crystal  symmetry  system  expt.  functional  remark  result
tetragonal ordered Si0.125Ge0.875  P-4m2  at 8 GPa  -  DFT (LDA)  -  average volume per atom 20 Å3/atom
orthorhombic ordered Mg0.25Zn0.75S0.25Te0.75  Amm2  -  -  DFT-HSE06  -  average volume per atom 28 Å3/atom
beta-mercury sulfide  F-43m  -  volume = 25.05 Å³/atom (diffraction)  PET-OMat-S (machine-learned potential)  -  average volume per atom 27 Å3/atom
rhombohedral AuTaO3  R-3c  -  -  DFT-PBEsol  doubtful  mean clamped-ion dielectric constant 9.089; polarization-averaged long-wavelength refractive index 3.015
CuAu-ordered InCuS2  P-4m2  -  InCuS2 (I-42d): formation enthalpy = -221.7 kJ/mol  DFT-HSE06  -  ΔEf -0.6 eV atom⁻¹
BaSrMgSb2  Cmc21  -  -  DFT-PBEsol  -  average electron effective mass 0.27 m₀
hexagonal Sc3RuGa3Ge2  P-62m  -  -  DFT (LDA)  -  average volume per atom 17 Å3/atom
Cs2LaBiS4  P2/m  on the lattice of Rb2LaBiS4  -  r2SCAN0  -  computed electronic band gap 3.3 eV